NaRhS2 (P-3m1); DFT-PBEsol; volume: 17.5 Å3/atom
Ba4N2FCl (R-3m); PET-MAD-S 1.6 (machine-learned potential); volume: 25.5 Å3/atom
Be4Te3O (P-43m); DFT (r2SCAN); volume: 17.8 Å3/atom
ScIn3 (Fm-3m); SevenNet-0 (machine-learned potential); volume: 24.2 Å3/atom [measured: ScIn3 (Pm-3m): volume 22.18 Å³/atom (diffraction)]